rock-salt yttrium nitride (Fm-3m), +1.6% biaxial strain in the (110) plane, other dimensions held / revM06 / computed smallest direct gap: 3.285 eV / energy relative to the unstrained cell: 9.454 meV/atom / mean in-plane stress, positive in tension: 6.510 GPa [experiment: unstrained YN (Fm-3m): smallest direct gap 1.45 eV (powder, optical absorption edge)]
CaSO (Imm2) / DSH / computed band gap: 3.91 eV